Simulation summary

Task: estimate the HSE06@PBE result for the (001) surface of InNbO4 (P2/c) (5.2 Å film).
Answer: computed minimum vertical band gap 4.476 eV

Q: What does HSE06@PBE give for a (001) slab of Li$_4$PH (No. 88) (6.0 Å film)?
A: The computed minimum vertical band gap is 2.335 eV.

Task: estimate the BLYP result for a (110) slab of zinc-blende indium nitride (3.5 Å film).
Answer: computed minimum vertical band gap 1.308 eV
Experiment gives bulk InN (zincblende, F-43m) a band gap of 0.61 eV (direct).

Q: What does PBE give for GaAl$_4$PAs$_4$ (No. 160)?
A: The computed minimum vertical band gap is 1.246 eV.

Q: What does HSEsol give for an isolated sheet of MoSeTe (No. 186) (2 layers)?
A: The computed minimum vertical band gap is 1.327 eV.

Task: estimate the HSE06 result for a (11$\bar{2}$0) slab of Zr$_2$IrAuSn$_2$ (No. 160) (4.5 Å film) (remark: doubtful: the step to a band edge, which was taken from another method's bands, may not hold here).
Answer: computed minimum vertical band gap 0.581 eV

Task: estimate the HSE06@PBE result for the (11-20) surface of Sr2Cl2BrI (R3m) (9.6 Å film).
Answer: computed minimum vertical band gap 4.738 eV

Q: What does PBE+D3(BJ) give for Sb$_2$SeTe$_2$ (No. 160)?
A: The computed minimum vertical band gap is 0.180 eV.
In the lab, Sb2SeTe2 (R-3m) shows a band gap of 0.34 eV (296 K, optical transmission).

Task: estimate the HSE06 result for a (001) slab of TeO$_2$ (tellurium dioxide) (No. 96) (7.4 Å film).
Answer: computed minimum vertical band gap 4.628 eV
In experiments on bulk TeO2 (alpha-TeO2 (paratellurite), P41212), the smallest direct gap is 3.79 eV (powder, diffuse reflectance spectroscopy).

Q: What does r2SCAN+D3(BJ) give for an isolated sheet of beta-indium monoselenide (2 layers)?
A: The computed minimum vertical band gap is 1.510 eV.
Experimentally, bulk InSe (P63/mmc) has a band gap of 1.28 eV.

Task: estimate the HSEsol result for an isolated sheet of In$_2$SeS (No. 164) (1 layer).
Answer: computed minimum vertical band gap 2.631 eV

Task: estimate the HSE06@PBE result for a (10$\bar{1}$0) slab of Pb$_3$SeTe$_2$ (No. 164) (15.8 Å film).
Answer: computed minimum vertical band gap 1.097 eV

Q: What does PBEsol+D3(BJ) give for an isolated sheet of rhombohedral bismuth triiodide (1 layer)?
A: The computed minimum vertical band gap is 2.596 eV.
When bulk BiI3 (R-3) is measured, the smallest direct gap is 1.96 eV (single crystal, spectroscopic ellipsometry).

Task: estimate the HSE06@PBE result for a (010) slab of In$_2$AlP$_3$ (No. 9) (18.2 Å film).
Answer: computed minimum vertical band gap 2.248 eV

Task: estimate the HSE06@PBE result for a (0001) slab of CaMg$_2$Sb$_2$ (No. 164) (15.2 Å film).
Answer: computed minimum vertical band gap 2.237 eV

Task: estimate the PBE0@PBE result for a (001) slab of rock-salt zinc oxide (No. 225) (6.4 Å film).
Answer: computed minimum vertical band gap 4.497 eV
Measurements on bulk ZnO (hexagonal, P63mc) find a band gap of 3.35 eV.

Task: estimate the PBE result for a (001) slab of α-PbO2-type germania (4.8 Å film).
Answer: computed minimum vertical band gap 3.504 eV
In the lab, bulk GeO2 (rutile, P42/mnm) shows a band gap of 4.68 eV (10 K, optical absorption).

Q: What does PBEsol give for a (010) slab of In$_3$Al$_2$P$_3$As$_2$ (No. 8) (6.1 Å film)?
A: The computed minimum vertical band gap is 0.746 eV.

Q: What does HSEsol give for a (11$\bar{2}$0) slab of In$_3$Ga$_2$P$_3$As$_2$ (No. 160) (8.2 Å film)?
A: The computed minimum vertical band gap is 1.908 eV.

Q: What does PBE+D3 give for NaCl (sodium chloride)?
A: The computed minimum vertical band gap is 5.120 eV.
As measured, it has a band gap of 8.5 eV (NaCl structure, approximate value).

Q: What does optB88-vdW give for an isolated sheet of HfSn$_4$S$_{10}$ (No. 12) (2 layers) (remark: doubtful: the k-mesh, or the interpolation on it, may be too coarse)?
A: The computed minimum vertical band gap is 1.096 eV.

Q: What does PBEsol give for the (11-20) surface of InGaZnO4 (R3m) (8.4 Å film)?
A: The computed minimum vertical band gap is 1.346 eV.
Experiment gives bulk InGaZnO4 (R-3m) a band gap of 3.27 eV (powder, optical gap).

Q: What does PBE0@PBE give for a (0001) slab of alpha-quartz silica (No. 152) (5.5 Å film)?
A: The computed minimum vertical band gap is 6.289 eV.
As measured, bulk SiO2 (P42/mnm) has an optical gap of 8.75 eV (single crystal, 290 K, optical absorption threshold).

Task: estimate the HSE06 result for a (11$\bar{2}$0) slab of InAlP$_2$ (No. 156) (4.0 Å film).
Answer: computed minimum vertical band gap 2.953 eV
In the lab, In0.5Al0.5P (zincblende random alloy, F-43m) shows a smallest direct gap of 2.6 eV (film, low-temperature optical absorption).